DFT results

Q: What does SevenNet-0 (machine-learned potential) give for CoSi [No. 62] (uniaxial strain ε = +0.5% along [010]) (remark: without LO-TO splitting)?
A: The highest-frequency Γ mode without LO–TO splitting is 396 cm-1.
Experimentally, unstrained CoSi (B20 cubic, P213) has a highest zone-centre phonon of 423.4 cm⁻¹ (single crystal, 40 K, inelastic neutron scattering).

Task: estimate the DFT-r2SCAN result for MgIn3 [No. 139] (remark: without LO-TO splitting).
Answer: highest-frequency Γ mode without LO–TO splitting 161 cm-1